DFT results

Ca2HfCrC2N2 in No. 194 by DFT-r2SCAN => net magnetic moment μ 0.0 Bohr magnetons per atom
AgBS2 in No. 122 by r²SCANh => calculated E_gap 3.0 eV
LiMnO2 in Pmmn by DFT-HSE06 => maximum on-site magnetic moment 3.25 μB, μ0M 0.00 T, energy change from FM to the most stable non-FM ordering -94 meV per magnetic atom; vs measured: ordered moment = 3.69 μB (for Mn, 11 K, neutron powder diffraction)
Co4Sn5 in No. 164 by DFT-r2SCAN => formation energy from the elements 0.1 eV atom⁻¹